Calculated properties

[DFT-LDA] Zn2SiO4 (I-42m, tetragonal): average volume per atom = 11.8 A^3/atom; vs expt.: Zn2SiO4 (R-3): volume = 12.42 Å³/atom (diffraction)
[HISS] InAl5As3Bi3 (P3m1): calculated band gap = 0.59 eV